As measured, HgTe (F-43m) has a volume of 33.50 Å³/atom (diffraction).
Task: estimate the PBE+D3(BJ)-ATM+SOC result for cinnabar-type HgTe.
Answer: volume 30.3 Å³/atom

Q: What does PET-OMAD-S (machine-learned potential) give for Pt4Si3Ge (Pm) (+1.5% biaxial strain in the (001) plane)?
A: The volume is 15.4 Å³/atom.

Q: What does PBE+D3(BJ) give for hexagonal NbMnS₄ (P6̄m2) (remark: not the ground state)?
A: The volume is 17.0 Å³/atom.

Measurements on SnP3 (R-3m) at ambient pressure find a volume of 20.65 Å³/atom (diffraction).
Task: estimate the PBE result for SnP3 (R-3m) (at 2 GPa).
Answer: volume 20.7 Å³/atom

Q: What does PBEsol+D3 give for tetragonal SrCaO₄ (I422)?
A: The volume is 12.3 Å³/atom.

Q: What does vdW-DF give for cubic AlGa₃N₄ (P4̄3m) (+1.6% biaxial strain in the (001) plane)?
A: The volume is 12.1 Å³/atom.

Experimentally, AlCu (C2/m) has a volume of 14.03 Å³/atom (diffraction).
Q: What does r2SCAN give for hexagonal AlCu (P6̄m2)?
A: The volume is 13.3 Å³/atom.

Task: estimate the MACE-MPA-0 (machine-learned potential) result for ZnInAlO4 (Imma).
Answer: volume 11.5 Å³/atom